Simulation summary

| formula | space group | system | functional | remark | result | lab value |
|---|---|---|---|---|---|---|
| Cl2 Cu1 Li1 | P3m1 | (11$\bar{2}$0) slab, 5.8 Å thin film | GGA-PBE | - | electron affinity 2.86 eV | - |
| double perovskite barium magnesium tungstate | Fm$\bar{3}$m | Sb atom occupying a Mg lattice site (Sb$_\text{Mg}$), substitution level 1/4 | GGA-PBE | - | substitution energy 6.55 eV | - |
| Ge1 N4 Si2 | I$\bar{4}$2d | neutral interstitial Li atom (Li$_\text{i}$), pure-element reservoirs, 28-atom supercell | LAK | doubtful: it includes the strain energy of another functional's geometry | formation energy 4.05 eV | - |
| Mo2ReS5Se | Cm | sheet, 1 layer | PBE+D3(BJ) | - | formation energy -0.66 eV/atom | - |
| In1 N5 Sc3 Y1 | Cm | neutral Sc vacancy (V$_\text{Sc}$) (site 3 of 3), 30-atom host supercell | GGA-PBE | doubtful | net spin moment of the cell 0.230 μB; largest spin moment on one atom 0.038 μB | - |
| zincblende aluminum arsenide | - | (110) slab, 10.1 Å thin film | PBE+D3(BJ) | - | electron affinity 4.55 eV | AlAs (zincblende, F-43m): electron affinity = 3.5 eV (298 K) |
| Au1 Pd1 | P4/nmm | - | GGA-PBE | doubtful | density of states within about 0.2 eV of the Fermi level 0.821 states/eV per atom | - |
| fluorite-type cobalt disilicide | Fm$\bar{3}$m | Ni atom occupying a Co lattice site (Ni$_\text{Co}$), substitution level 1/8 | GGA-PBEsol | - | substitution energy 0.03 eV | - |
| Al6As5P | P31m | - | r2SCAN+D3(BJ)-ATM | - | volume 22.2 Å³/atom | - |
| Li4Mn3FeAs4O16 | Pm | - | CHGNet 0.3.0 (machine-learned potential) | not the ground state | shear modulus (Hill average) 20.99 GPa; Young's modulus (Hill average) 56.10 GPa; highest zone-centre vibration of the computed cell 757.8 cm⁻¹; energy of mixing from LiMnAsO4 and LiFeAsO4 in the Pnma structure -0.420 meV/atom; Poisson's ratio (Hill average) 0.336; longitudinal speed of sound in a polycrystal 4.634 km/s | - |
| Ba1 Sn5 | P6/mmm | Sr atom occupying a Ba lattice site (Sr$_\text{Ba}$), 25% Sr-doped | optB88-vdW | doubtful | density of states within about 0.4 eV of the Fermi level 0.492 states/eV per atom | - |
| Al6 Co1 | C2/m | (001) slab, 12.7 Å thin film | GGA-PBE | - | mean distance to the nearest neighbour 2.596 Å; distance between the film's outermost nuclei 11.83 Å; shortest distance between two atoms 2.506 Å | - |
| Pt1 S1 Se1 | P3m1 | neutral Pt vacancy (V$_\text{Pt}$) (site 3 of 4), pure-element reservoirs, 36-atom supercell | rev-vdW-DF2 | doubtful: it includes the strain energy of another functional's geometry | formation energy 2.43 eV | - |
| Ge2 Ni1 Ti1 | Pmn2$_1$ | (100) slab, 9.7 Å thin film | optB88-vdW | - | work function 4.26 eV | - |
| ordered CsAuI$_{2.5}$Cl$_{0.5}$ | I4mm | - | MACE-MPA-0 (machine-learned potential) | - | formation energy -0.92 eV/atom | - |
| wurtzite CdTe | P63mc | - | PBE+D3(BJ) | doubtful: it includes the strain energy of another functional's geometry | formation energy -0.35 eV/atom | CdTe (F-43m): formation enthalpy = -92.47 kJ/mol |
| B2 TiOs | Pm$\bar{3}$m | - | GGA-PBEsol | - | volume 14.3 Å³/atom | volume = 14.61 Å³/atom (diffraction) |
| Mg2 O8 Sn3 | P6$_3$mc | Au atom occupying a Mg lattice site (Au$_\text{Mg}$) (6-fold site), substitution level 1/4 | r²SCAN | - | lattice constant a 6.289 Å; lattice constant c 9.621 Å; mean distance from the doped site to its 6 nearest neighbours 2.309 Å; change in volume per atom 4.548 % | - |
| Ba1 Cd2 P2 | P$\bar{3}$m1 | (10$\bar{1}$1) slab, 3.4 Å thin film | LAK | - | calculated smallest direct gap 1.613 eV | bulk Ba1 Cd2 P2 (P-3m1): band gap = 1.46 eV (powder, photoluminescence) |
| Ag1 Mg1 Y1 | P31m | neutral Mg vacancy (V$_\text{Mg}$) (9-fold site), 27-atom host supercell | rev-vdW-DF2 | - | density of states within about 0.4 eV of the Fermi level 0.884 states/eV per atom | - |
| FeB (iron monoboride) | - | (010)-cut slab, ca. 7 Å thick | GGA-PBE | - | work function 4.80 eV | - |
| MgSb2O6 | P42/mnm | (100) surface, 7.0 Å film | r2SCAN+D4 | doubtful: it includes the strain energy of another functional's geometry | surface energy 1.68 J/m2 | - |
| ordered Ta$_{0.5}$Nb$_{0.5}$P | Pc | - | HSE03 | doubtful: it includes the strain energy of another functional's geometry | energy of mixing from NbP and TaP in the I41md structure -0.921 meV/atom | - |
| N2 Sr1 Zn2 | P$\bar{3}$m1 | (11$\bar{2}$0) slab, 5.4 Å thin film | r²SCAN | - | electron affinity 3.09 eV | - |